Crystal  Space group  System  Theory  Result  lab value
monoclinic CdPtO2(OH)2  C2/m, no. 12  -  r2SCAN+rVV10  shear modulus G 28 GPa; E 79 GPa  -
orthorhombic CoVO4  Cmcm, no. 63  -  r2SCAN  mean atomic volume 10.6 Å³/atom  -
monoclinic LiHf7Si7Te7  P2/c, no. 13  -  r2SCAN  ρ 7.56 g cm⁻³; cohesion energy 5.11 eV/atom; electronic density of states at the Fermi level N(EF) 0.235 per eV per atom  -
hexagonal Zn3BeTe4  P63mc, no. 186  H_i center  the study of a defect (r2SCAN+rVV10, against HSE06's band edges)  mid-gap defect formation energy in the most favourable chemical-potential limit 1.62 eV  -
monoclinic CeZr2N4  C2/m, no. 12  (001)-oriented surface  r2SCAN  γ_surf 1.34 J/m2  -
monoclinic Sr3CaTa2O9  P21/c, no. 14  -  r2SCAN  enthalpy of formation -3.34 eV/atom  -
tetragonal PrCuAl3  I4mm, no. 107  (100)-oriented surface  r2SCAN  γ_surf 1.41 J/m2  -
tetragonal Mg3Rh2F12  P-421m, no. 113  -  r2SCAN  enthalpy of formation -2.85 eV/atom  -
tetragonal Ir4Be3Zn  P4/mmm, no. 123  -  r2SCAN  net spin moment 0.00 μB per atom  -
KTi4O4N2  P21/m  -  r2SCAN  ρ 3.96 g cm⁻³; energy above the convex hull of competing phases 2 meV per atom; cohesion energy 6.30 eV/atom; electronic density of states at the Fermi level N(EF) 0.44 per eV per atom  -
rhombohedral Co3NiSi4  R3, no. 146  -  r2SCAN  calculated band gap 0.00 eV  -
triclinic Sn8W8O33  P1, no. 1  -  r2SCAN+U  enthalpy of formation -1.95 eV/atom  -
SrNi7Al8  P63/mmc  (0001) surface, no spin  r2SCAN  work function φ 2.31 eV  -
ScTiAsP  P4/nmm  -  r2SCAN+rVV10  shear modulus G 73 GPa; E 181 GPa  -
Ni3Cr2Te4  P42/m  -  r2SCAN  mean atomic volume 20.0 Å³/atom  -
triclinic KV3Te3  P-1, no. 2  (001)-oriented surface  r2SCAN+rVV10  γ_surf 0.27 J/m2  -
tetragonal HfNi2Si2  I4/mmm, no. 139  -  r2SCAN  mean atomic volume 13.3 Å³/atom  -
rhombohedral TeS2  R-3m, no. 166  -  HSE06+D3  mean atomic volume 23.5 Å³/atom  -
tetragonal MnTi3N4  P4/mmm, no. 123  -  r2SCAN  compression modulus 262 GPa  -
low-temperature LaIr2Si2  -  -  PBEsol  mean atomic volume 17.2 Å³/atom  volume 17.18 Å³/atom (diffraction)
Te2Se  P-3m1  -  rev-vdW-DF2  mean atomic volume 28.8 Å³/atom  -
Heusler Pd2TiIn  -  (111)-oriented surface  r2SCAN  γ_surf 1.61 J/m2  -
hexagonal CsNd3Te4  P63/mmc, no. 194  -  r2SCAN+rVV10  weighted surface energy of the Wulff shape 0.58 J/m2; Wulff area ratio A_{hkl}/A_total for the dominant form 51 %; flatness of the equilibrium crystal shape 1.3; elongation of the equilibrium crystal habit 1; equilibrium morphology sphericity 0.91; 5 nm particle formation energy -1.515 eV/atom  -
trigonal HfMo2O8  P-31c, no. 163  -  r2SCAN+U  shear modulus G 19 GPa; E 44 GPa  -